Computed values

* MgGeP2 (I-42d), Zr substituting for Mg, 1 in 10: HISS computed maximum bandgap in the neighbourhood of the Fermi energy 1.110 eV, computed energy gap between occupied and unoccupied states 0.721 eV, M$_{tot}$ per cell 2 Bohr magnetons, maximum spin magnetic moment on a single atom 0.848 Bohr magnetons; vs experiment: undoped MgGeP2 (sphalerite, F-43m): band gap 2.0 eV
* Ba$_{2}$ScBiO$_{6}$ (R$\bar{3}$), substitutional Cl on the O site (ClO), 1 in 18: rev-vdW-DF2 computed maximum bandgap in the neighbourhood of the Fermi energy 1.926 eV, computed energy gap between occupied and unoccupied states 0.000 eV
* Cd$_{3}$Zn$_{3}$S$_{4}$Te$_{2}$ (P3m1), neutral antisite Te on the S sublattice (TeS) (site 2 of 4), 36-atom cell: EV93 computed maximum bandgap in the neighbourhood of the Fermi energy 1.089 eV, computed energy gap between occupied and unoccupied states 1.089 eV
* bridgmanite (magnesium metasilicate), substitutional Na on the Mg site (NaMg), 1 in 8: HSE06 computed maximum bandgap in the neighbourhood of the Fermi energy 6.442 eV, computed energy gap between occupied and unoccupied states 1.222 eV, M$_{tot}$ per cell 1 Bohr magnetons, maximum spin magnetic moment on a single atom 0.578 Bohr magnetons; vs experiment: undoped MgSiO3 (enstatite, Pbca): band gap 8.8 eV (300 K, normal-incidence specular reflectance)
* SiS$_{2}$ (silicon disulfide) (P2$_{1}$/c), substitutional Cd on the Si site (CdSi), 1 in 12: r2SCAN+D3(BJ) computed maximum bandgap in the neighbourhood of the Fermi energy 2.188 eV, computed energy gap between occupied and unoccupied states 2.188 eV
* Zn5SSe3Te (P1), neutral Se vacancy (site 3 of 3), 30-atom cell: sX-LDA computed maximum bandgap in the neighbourhood of the Fermi energy 2.231 eV, computed energy gap between occupied and unoccupied states 2.231 eV
* Pb$_{2}$ZrTiO$_{6}$ (PZT 50/50) (Cm): PBEsol computed maximum bandgap in the neighbourhood of the Fermi energy 2.743 eV, computed energy gap between occupied and unoccupied states 2.743 eV
* AuCoO$_{2}$ (P6$_{3}$/mmc), substitutional Mn on the Co site (MnCo), 1 in 8: RS-DDH computed maximum bandgap in the neighbourhood of the Fermi energy 0.334 eV, computed energy gap between occupied and unoccupied states 0.000 eV, M$_{tot}$ per cell 4 Bohr magnetons, maximum spin magnetic moment on a single atom 3.741 Bohr magnetons
* CdZn2S2Te (P3m1), neutral S vacancy (next to 1 Cd and 3 Zn), 24-atom cell: r2SCAN+D4 computed maximum bandgap in the neighbourhood of the Fermi energy 1.196 eV, computed energy gap between occupied and unoccupied states 1.196 eV
* Ag3CuIn4Te8 (P-4), Tl substituting for In (site 2 of 3), 1 in 8: HSE06 computed maximum bandgap in the neighbourhood of the Fermi energy 0.724 eV, computed energy gap between occupied and unoccupied states 0.724 eV
* Sc3In2GaN6 (Pm), Cd substituting for Sc (site 3 of 3), 1 in 12: HSE03 computed maximum bandgap in the neighbourhood of the Fermi energy 1.607 eV, computed energy gap between occupied and unoccupied states 0.000 eV, M$_{tot}$ per cell 1 Bohr magnetons, maximum spin magnetic moment on a single atom 0.138 Bohr magnetons
* Ag$_{2}$HgGeSe$_{2}$Te$_{2}$ (C2), substitutional Cd on the Hg site (CdHg), 1 in 4: HSE06 computed maximum bandgap in the neighbourhood of the Fermi energy 0.494 eV, computed energy gap between occupied and unoccupied states 0.494 eV
* ordered AlP$_{0.8}$As$_{0.2}$ (Cm), neutral P vacancy defect (VP) (site 3 of 4), 50-atom cell: HSE06 computed maximum bandgap in the neighbourhood of the Fermi energy 1.417 eV, computed energy gap between occupied and unoccupied states 0.529 eV, M$_{tot}$ per cell 1 Bohr magnetons, maximum spin magnetic moment on a single atom 0.117 Bohr magnetons
* zircon gadolinium vanadate: DD-RSH-CAM computed maximum bandgap in the neighbourhood of the Fermi energy 5.846 eV, computed energy gap between occupied and unoccupied states 5.846 eV, maximum spin magnetic moment on a single atom 6.920 Bohr magnetons
* SrSiO$_{3}$ (strontium metasilicate) (Pm$\bar{3}$m): CAM-B3LYP computed maximum bandgap in the neighbourhood of the Fermi energy 8.105 eV, computed energy gap between occupied and unoccupied states 8.105 eV
* AsP$_{5}$, substitutional Sb on the P site (SbP) (site 2 of 5) in a sheet, 1 in 25: HSEsol computed maximum bandgap in the neighbourhood of the Fermi energy 1.387 eV, computed energy gap between occupied and unoccupied states 1.387 eV
* CsCdTlCl$_{6}$ (P312), neutral Cl vacancy defect (VCl), 27-atom cell: HSE06 computed maximum bandgap in the neighbourhood of the Fermi energy 1.871 eV, computed energy gap between occupied and unoccupied states 1.037 eV, M$_{tot}$ per cell 1 Bohr magnetons, maximum spin magnetic moment on a single atom 0.309 Bohr magnetons
* CoSb2-type iridium pernitride, substitutional Nb on the Ir site (NbIr), 6.25% Nb: DD-RSH-CAM computed maximum bandgap in the neighbourhood of the Fermi energy 0.823 eV, computed energy gap between occupied and unoccupied states 0.823 eV
* Y2Sc3In2N7 (R3m), Zr substituting for Sc (site 3 of 3), 1 in 9: r2SCAN computed maximum bandgap in the neighbourhood of the Fermi energy 0.950 eV, computed energy gap between occupied and unoccupied states 0.000 eV
* indium gallium aluminum nitride InGaAl3N5 (Cm), neutral Al monovacancy (VAl) (site 2 of 3), 30-atom cell: DSH (remark: doubtful) computed maximum bandgap in the neighbourhood of the Fermi energy 1.319 eV
* AlSiP (P3m1), In substituting for Al (next to 3 P and 1 Si), 1 in 18: HSE06 computed maximum bandgap in the neighbourhood of the Fermi energy 1.806 eV, computed energy gap between occupied and unoccupied states 1.806 eV
* trigonal hafnium titanium tin sulfide (HfTiSnS6) (P3m1): HSE06+D3(BJ) computed maximum bandgap in the neighbourhood of the Fermi energy 1.262 eV, computed energy gap between occupied and unoccupied states 1.262 eV
* InAl$_{3}$As$_{3}$Sb (R3m), neutral antisite As on the Sb sublattice (AsSb), 32-atom cell: PBEsol computed maximum bandgap in the neighbourhood of the Fermi energy 0.465 eV, computed energy gap between occupied and unoccupied states 0.465 eV
* Cs$_{2}$GeAs$_{2}$ (Ibam), substitutional Te on the As site (TeAs), 1 in 12: PBEsol computed maximum bandgap in the neighbourhood of the Fermi energy 0.459 eV, computed energy gap between occupied and unoccupied states 0.093 eV
* Ga$_{4}$PAsSb$_{2}$ (Pmm2), neutral Sb vacancy defect (VSb), 32-atom cell: r2SCAN+D3(BJ) computed maximum bandgap in the neighbourhood of the Fermi energy 0.356 eV, computed energy gap between occupied and unoccupied states 0.000 eV
* HfSe3, neutral Se vacancy (4-fold site) in a sheet, 32-atom cell: TM computed maximum bandgap in the neighbourhood of the Fermi energy 0.239 eV, computed energy gap between occupied and unoccupied states 0.000 eV
* CaF$_{2}$ (calcium fluoride) (Pnma): ωB97X computed maximum bandgap in the neighbourhood of the Fermi energy 14.94 eV, computed energy gap between occupied and unoccupied states 14.94 eV; vs experiment: CaF2 (Fm-3m): band gap 11.8 eV
* Pb$_{4}$SnS$_{3}$Se$_{2}$ (Imm2), substitutional Ge on the Pb site (GePb) (site 4 of 4), 1 in 12: GW (G0W0@r2SCAN) (remark: doubtful: the cells may differ in a second way, such as a distortion that only some of them made, so their differences needn't come from the stated change) computed maximum bandgap in the neighbourhood of the Fermi energy 0.452 eV, computed energy gap between occupied and unoccupied states 0.452 eV
* P (phosphorus) (Amm2), neutral P vacancy (VP) (site 1 of 4), 24-atom cell: HSE06+D3(BJ) (remark: doubtful: the moment doesn't fit the electron count, so bands are partly filled on this k-mesh) computed maximum bandgap in the neighbourhood of the Fermi energy 1.635 eV, computed energy gap between occupied and unoccupied states 0.000 eV, M$_{tot}$ per cell 0.750 Bohr magnetons, maximum spin magnetic moment on a single atom 0.076 Bohr magnetons; vs experiment: undoped P (bulk phosphorene (black phosphorus)): band gap 0.3 eV (298 K, bulk)
* Ga$_{4}$P$_{2}$AsSb (P$\bar{4}$m2), neutral antisite As on the P sublattice (AsP), 32-atom cell: HSE06 computed maximum bandgap in the neighbourhood of the Fermi energy 1.249 eV, computed energy gap between occupied and unoccupied states 1.249 eV
* CdHgSSe (P3m1), neutral Se vacancy (site 2 of 3), 36-atom cell: sX-LDA computed maximum bandgap in the neighbourhood of the Fermi energy 0.794 eV, computed energy gap between occupied and unoccupied states 0.794 eV
* Ag2CdSiS4 (Pmn21): DD-r2SCANH computed maximum bandgap in the neighbourhood of the Fermi energy 2.659 eV, computed energy gap between occupied and unoccupied states 2.659 eV; vs experiment: band gap 2.56 eV (powder, diffuse reflectance)